Calculated properties

LDA gives In₄PAs₂Sb (I4̄2m) (remark: doubtful: it includes the strain energy of another functional's geometry) a formation energy per atom of -0.17 eV/atom.
v2-sregTM predicts that SrCa5Te6 (C2/m) (remark: doubtful) has a CBM effective mass of 0.37 m₀.
Experiment gives Ga (Cmcm) a volume of 18.63 Å³/atom (220 K, diffraction). LDA gives body-centered tetragonal Ga a volume per atom of 17.2 Å3/atom.
PBEsol predicts that ordered W₀.₆₂₅Mo₀.₃₇₅ (P4̄m2) has a shear modulus (VRH average) of 129.8 GPa, an isotropic Young's modulus in the Voigt–Reuss–Hill (VRH) scheme of 340.5 GPa, a C11 of 585.7 GPa, a C12 of 157.5 GPa, a C13 of 161.8 GPa and a C33 of 578.7 GPa.
In the lab, SiC (4H, P63mc) at ambient pressure shows a density of 3.21 g/cm³. r2SCAN predicts that SiC (Pnnm) (pressurized to 9 GPa) has a lattice parameter along the a axis of 5.023 angstrom, a length of lattice vector b of 5.482 angstrom, a cell parameter along the c axis of 3.030 angstrom, a density of 3.192 g cm⁻³, an average nearest-neighbor distance of 1.732 angstrom and a minimum first-shell distance around C of 1.591 angstrom.
WC gives AlCoIrTi (F4̄3m) a formation energy per atom of -0.81 eV/atom.
SCAN predicts that IrNaS₂ (R3̄m) has a computed minimum direct band gap of 1.544 eV.
HSE06 predicts that TiNbAl4 (F-43m) (remark: doubtful: it includes the strain energy of another functional's geometry) has a formation energy per atom of -0.37 eV/atom.
PBEsol gives Ir₂RuNb (P4/mmm) a computed energy gap of 0.00 eV.
mBEEF predicts that Ir₄Sb₄TeSe₃ (R3) has a volume per atom of 20.0 Å3/atom.
PBEsol gives Sc3AlC (P63/mmc) (on the lattice of Sc3AlO) a density of states N(E) averaged over approximately EF ± 0.2 eV of 0.378 states/eV per atom.
HSE12s predicts that InB₃N₃P (R3m) has a volume per atom of 9.4 Å3/atom.